{"compound": "zinc tungsten nitride (Zn3WN4)", "space_group": "Pmm2, no. 25", "method": "DFT-HSE06", "volume [Å³ per atom]": 12.7}
{"compound": "Na5InS4", "space_group": "P21/m", "method": "DFT-r2SCAN", "theoretical band gap [eV]": 2.60}
{"compound": "nickel platinum silicide (NiPtSi)", "space_group": "F-43m, no. 216", "method": "DFT-r2SCAN", "volume [Å³ per atom]": 13.8}
{"compound": "wurtzite cadmium(II) oxide", "space_group": "P6_3mc, no. 186", "method": "DFT-r2SCAN", "volume [Å³ per atom]": 16.2, "observed": "CdO (Fm-3m): volume 12.94 Å³/atom (diffraction)"}
{"compound": "barium tin oxide (BaSn2O5)", "space_group": "Cmce, no. 64", "method": "DFT-HSE06", "theoretical least direct gap [eV]": 3.33, "density [g/cm³]": 6.49, "energy above competing phases [meV/atom]": 106}
{"compound": "lithium barium cadmium phosphide (Li2Ba4Cd3P6)", "space_group": "Cmcm, no. 63", "method": "DD-r²SCANH with spin-orbit coupling", "theoretical band gap [eV]": 1.24}
{"compound": "niobium nickel silicide (Nb4NiSi)", "space_group": "P4/mcc, no. 124", "system": "(100) face, no spin", "method": "DFT-r2SCAN", "surface energy [J/m²]": 2.74}
{"compound": "Mg8Cd8Te3Se12S", "space_group": "C2, no. 5", "system": "(20-3) face", "method": "DFT-r2SCAN", "surface energy [J/m²]": 0.43}